Computed values

compound & space group & case & theory & remark & result & lab value \\
\hline
Cd$_{2}$SeTe & I-42d & at p = 1 GPa & bond-order (force field) & without LO-TO splitting & highest optical phonon frequency at Γ 229 cm⁻¹ & - \\
AgLiB$_{2}$S$_{4}$ & I-4 & - & HSE06 & - & E$_{form}$ -0.61 eV per atom & - \\
wurtzite InP & P63mc & - & HSE06 & - & computed direct band gap 1.474 eV & InP (P63mc): band gap = 1.42 eV (nanostructure, 300 K, photoluminescence) \\
Ag$_{4}$Au & I4/m & at p = 5 GPa & PBEsol & - & lowest optical phonon frequency at Γ (imaginary shown as negative) 101.8 cm⁻¹ & - \\